Calculated properties

TiMo3Se7Te (P1)
functional: SOGGA11
density of states within about 0.4 eV of the Fermi level: 0.416 states/eV per atom

Cd$_3$STe$_2$(11-20) (P3m1, no. 156), thickness t = 6.6 Å
functional: hybrid DFT (HSE06)
theoretical smallest direct gap: 2.312 eV

SrSbS$_2$I (P2$_1$/m, no. 11)
functional: hybrid DFT (HSE06)
volume: 34.7 Å³/atom

InBN2 (I-42d), Si substituting for N, 1 in 16
functional: hybrid DFT (HSE06)
theoretical gap between filled and empty levels: 0.000 eV

USbTe(100) (P4/nmm, no. 129), thickness t = 8.5 Å
functional: DFT (PBEsol)
theoretical band gap: 0.00 eV
experimental value: bulk USbTe (P4/nmm): band gap = 0 eV (a metal, no gap)

Ca2NiN2 (I4/mmm), In substituting for Ni, 1 in 6
functional: GAM
largest spin moment on one atom: 0.937 μB

Sn$_2$PtS$_6$ (C2/m, no. 12), atomically thin sheet, 1 monolayer
functional: DFT-LDA
remark: doubtful: it includes the strain energy of another functional's geometry
formation energy: -0.50 eV/atom

Ir4CuGa3 (Fmmm)
functional: PET-OMAD-S (machine-learned potential)
volume: 13.4 Å³/atom

Co3PtNi3 (P63/m), (0001) surface, 8.2 Å film
functional: hybrid DFT (HSE06)
remark: doubtful: the run may have ended in a false, metastable or unconverged electronic or spin state
work function: 4.36 eV

beta-magnesium molybdate, Ag$_{Mo}$ center (site 1 of 2), 1-in-4 replacement
functional: hybrid DFT (HSE06)
lattice constant a: 10.75 Å
lattice constant b: 8.715 Å
lattice constant c: 7.020 Å
mean distance from the doped site to its 4 nearest neighbours: 1.948 Å
change in volume per atom: -1.897 %

FeNi5 (P4/mmm)
functional: WC
net magnetic moment: 0.93 μB/atom

In$_2$Al$_5$GaP$_6$Sb$_2$ (Cm, no. 8)
functional: vdW-DF2
remark: doubtful: it includes the strain energy of another functional's geometry
energy of mixing from InGa3P3Sb and InAl3P3Sb in the P3m1 structure: 2.127 meV/atom

Y6As2Sb3Bi (P-1), neutral Bi-on-Sb antisite (site 1 of 2), 36-atom cell, from the pure elements
functional: DFT-LDA
remark: doubtful: it includes the strain energy of another functional's geometry
formation energy: 0.40 eV

Mo$_3$Al$_2$C(001) (P4$_1$32, no. 213), thickness t = 5.1 Å
functional: r2SCAN+SOC
theoretical band gap: 0.00 eV
experimental value: bulk Mo3Al2C (P4132): band gap = 0 eV (a metal, no gap)

ScZr$_5$Zn$_4$ (P4/mmm, no. 123), Ga$_{Zn}$ center (site 1 of 2), 1-in-16 replacement
functional: r2SCAN+D3(BJ)
substitution energy: -0.60 eV

Tl$_2$ReCl$_2$Br$_4$(110) (C2/m, no. 12), thickness t = 11.5 Å
functional: r2SCAN+rVV10
remark: not the ground state
electron affinity: 4.69 eV

NaCuF3 (Pnma), (001) surface, 10.7 Å film
functional: hybrid DFT (HSE06)
remark: doubtful: two programs disagree under PBEsol
largest spin moment on one atom: 0.835 μB

nickel phosphorus triselenide (C2/m, no. 12), atomically thin sheet, 2L
functional: hybrid DFT (HSE06)
remark: not the ground state
largest spin moment on one atom: 1.462 μB

Al$_3$PAs$_2$ (C2, no. 5)
functional: HISS
mean electron effective mass: 0.29 m_e

Rh$_3$PtGa$_2$ (P2/m, no. 10), O$_{i}$ (q = 0) center, 24-atom supercell, elemental reference states
functional: hybrid DFT (HSE06)
remark: doubtful: it includes the strain energy of another functional's geometry
formation energy: 1.16 eV

TiVO$_4$ (P-1, no. 2)
functional: r2SCAN+rVV10
largest spin moment on one atom: 0.766 μB

SnSi$_2$Ge$_3$ (C222$_1$, no. 20)
functional: rVV10
volume: 25.0 Å³/atom

Hf$_3$Mn$_2$Pd (P4/mmm, no. 123)
functional: MS-B86bl
remark: doubtful: it includes the strain energy of another functional's geometry
formation energy: -0.42 eV/atom

Zr3IrRhAuZn3 (P3)
functional: rVV10
density of states within about 0.4 eV of the Fermi level: 0.615 states/eV per atom

Hf$_2$CoSb (P2$_1$/m, no. 11)
functional: HSEsol
density of states within about 0.4 eV of the Fermi level: 0.431 states/eV per atom

Fe$_4$ZnGa(010) (C2/m, no. 12), thickness t = 6.0 Å
functional: DFT (PBEsol)
net magnetic moment: 1.57 μB/atom

BaSc$_2$Se$_4$O$_{12}$ (P-1, no. 2), Sc$_{i}$ (q = 0) center, 38-atom host supercell
functional: DFT (r2SCAN)
largest shift of a host atom: 1.075 Å

In2Al2AsSb3 (P3m1)
functional: DFT (PBEsol)
formation energy: -0.11 eV/atom

Y$_3$Pd(100) (Pnma, no. 62), thickness t = 7.0 Å
functional: DFT (r2SCAN)
work function: 3.00 eV

HfZrNb$_2$Sn$_2$ (I4mm, no. 107)
functional: optB88-vdW
density of states within about 0.4 eV of the Fermi level: 0.592 states/eV per atom

Rh$_3$CoAl$_4$ (P4/mmm, no. 123)
functional: PBEsol+DMFT
largest lasting moment of a d shell in the paramagnet: 0.260 μB
largest instantaneous moment of a d shell: 1.357 μB

PtPdAgGa (P4mm)
functional: PBEsol+DMFT
largest lasting moment of a d shell in the paramagnet: 0.014 μB
largest instantaneous moment of a d shell: 0.673 μB